DFT results

In experiments on InI (Cmcm), the field gradient asymmetry is 0.7 (for In, give or take 0.1, at room temperature, by solid-state NMR, on a powder) and the quadrupole coupling is 44 MHz (for In, for ¹¹⁵In, at room temperature, by solid-state NMR, on a powder). We ran r2SCAN+rVV10 on InI [#63] and found that its In-site Vzz is -3.56 ×10²¹ V/m², its EFG asymmetry (In) is 0.65, its unsigned quadrupole coupling constant (QCC) of In is 66.5 MHz, its highest In NQR frequency is 10.7 MHz, its I-site Vzz is 1.39 ×10²¹ V/m² and its EFG asymmetry (I) is 0.58. We ran DFT (r2SCAN) on Ru2NbSn [#139] and found that its n(Sn 5p) per atom summed over filled states is 2.7 and its Sn 5p-band center vs. EF (occupied states) is -4.79 eV. We ran r2SCAN+rVV10 on Cs4HI2Br [#10] and found that its average electron effective mass is 0.71 m₀. We ran DFT (r2SCAN) on Ag2Au3Ge [#65] and found that its Ag-site Vzz is -0.76 ×10²¹ V/m², its EFG asymmetry (Ag) is 0.84, its Ge-site Vzz is -3.27 ×10²¹ V/m², its EFG asymmetry (Ge) is 0.51, its unsigned quadrupole coupling constant (QCC) of Ge is 15.5 MHz and its highest Ge NQR frequency is 2.52 MHz. We ran r2SCAN+rVV10 on C3H6N14O2 [#2] and found that its first-neighbor distance r(H–N) is 1.01 angstrom, its first-neighbor distance r(H–O) is 1.09 angstrom, its minimum N–N interatomic distance is 1.27 angstrom, its first-neighbor distance r(C–N) is 1.30 angstrom and its first-neighbor distance r(O–N) is 1.30 angstrom. When Y2NiCu4Ga3 [#115] is calculated with DFT (r2SCAN), the optical reflectivity R at 450 nm is 46 %, the optical reflectivity R at 550 nm is 64 %, the optical reflectivity R at 633 nm is 70 % and the optical reflectivity R at 650 nm is 70 %. When Cr13Mn3 [Amm2] is calculated with DFT (r2SCAN), the volume is 13.4 Å3/atom. When Cu3Ag [#129] is calculated with DFT (r2SCAN), the bulk modulus is 140 GPa.